First-principles data

| compound | symmetry | experimental value | method | result |
|---|---|---|---|---|
| Sr₂BiTe | Cmcm | - | r2SCAN+rVV10 | volume 36.7 Å³ per atom |
| Ca2MgZn3 | R-3m | - | r²SCAN | interband ε2 (3 eV) 3.5; interband ε2 (5 eV) 4.4 |
| YSb2 | Cmce | - | r2SCAN+rVV10 | mean Bader charge (Y) 1.68 e; mean Bader charge (Sb) -0.84 e |
| Sr₂CaIrO₆ | P2₁/c | - | r²SCAN | distance to the next valence band of its spin 0.13 eV |
| La₆GeSb₂Te₃ | C2/m | - | r2SCAN+rVV10 | states at the Fermi level 0.38 per eV per atom |
| cesium chromium trichloride | C2/c | CsCrCl3 (phase not stated): ordered moment = 3.2 μB (for Cr, neutron diffraction) | HSE06 | sizes of the largest moments within atomic spheres (Cr) 3.43 μB |
| TbPtAl | Pnma | - | r²SCAN | elastic constant (C44) 66.7 GPa; elastic constant (C55) 21.1 GPa; elastic constant (C66) 37.1 GPa |
| V₂RhIr₃ | Cmmm | - | r²SCAN | interband ε2 (0.5 eV) 95; interband ε2 (0.75 eV) 66; interband ε2 (1 eV) 60; interband ε2 (1.25 eV) 55; interband ε2 (1.5 eV) 49; interband ε2 (2 eV) 49 |
| TiCr₅P₃ | P2₁/m | - | r²SCAN | mean Bader charge (Ti) 1.45 e; mean Bader charge (Cr) 0.64 e; mean Bader charge (P) -1.55 e |
| AcCH | C2/m | - | HSE06 | theoretical band gap 0.00 eV |
| thulia | C2/m | Tm2O3 (Ia-3): volume = 14.43 Å³/atom (diffraction) | r²SCAN | volume 12.9 Å³ per atom |
| Ag₂MgInTe₄ | I4̄ | - | r2SCAN+rVV10 | elastic constant (C16) 0.4 GPa |
| NaGaUO5 | C2/c | - | r2SCAN shifted to the HSE06 gap | refractive index at 589 nm (along b) 1.95; refractive index at 589 nm (at 3° from a) 1.96; refractive index at 589 nm (nearly perpendicular to the ab plane) 2.00 |
| AgAuIn₂O₄ | P6̄m2 | - | r²SCAN | interband onset 3.08 eV; sunlight absorbed by an opaque piece 81 %; daylight through a 10 nm film 90 %; width of hyperbolic range 0.00 eV; mean interband ε2 from 800 to 2500 nm 0.01 |
| lead manganese tungstate | Fm3̄m | - | r2SCAN+U | electrons per atom (filled shells, W 5d) 3.0; band centre from the valence band top (filled shells, W 5d) -5.68 eV; electrons per atom (filled shells, O 2p) 5.0; band centre from the valence band top (filled shells, O 2p) -3.72 eV |
| Y₃Pd₂In | P4/mmm | - | r²SCAN | field gradient Vzz (Pd) 1.73 ×10²¹ V/m²; field gradient's asymmetry (Pd) 0.00; quadrupole coupling size (Pd) 27.6 MHz; highest NQR line (Pd) 8.27 MHz; field gradient Vzz (In) -9.63 ×10²¹ V/m²; field gradient's asymmetry (In) 0.00 |
| C₁₀H₁₈N₂O₆ | P2₁ | - | r2SCAN+rVV10 shifted to the HSE06 gap | refractive index at 589 nm (along b) 1.58; refractive index at 589 nm (perpendicular to the bc plane) 1.59; refractive index at 589 nm (along c) 1.75 |
| Rh₃Pt₂Ga₃ | Immm | - | r²SCAN | elastic constant (C44) 21.7 GPa; elastic constant (C55) 88.6 GPa; elastic constant (C66) 104 GPa |
| Pd₄Pt | I4/m | - | r²SCAN | mean Bader basin volume (Pd) 14.6 Å³; mean Bader basin volume (Pt) 16.8 Å³ |
| CaAu2F12 | P-4m2 | - | r2SCAN+rVV10 | mean Bader charge (Ca) 1.74 e; mean Bader charge (Au) 2.18 e; mean Bader charge (F) -0.51 e |
| ScZrRhZn | P4mm | - | r²SCAN | formation energy -0.64 eV per atom |
| Ag₂PdF₆ | P4₂/mnm | - | r²SCAN | field gradient Vzz (Ag) -0.156 ×10²¹ V/m²; field gradient's asymmetry (Ag) 0.50 |
| ZrTaC | P3m1 | - | r²SCAN | quadrupole coupling size (Ta) 24.1 MHz; highest NQR line (Ta) 5.17 MHz; field gradient Vzz (C) 0.08 ×10²¹ V/m²; field gradient's asymmetry (C) 0.00 |
| barium metavanadate | C2/m | - | r²SCAN | electron mass (along b) 6.4 m_e; electron mass (at 28° from the normal to the ab plane) 26 m_e |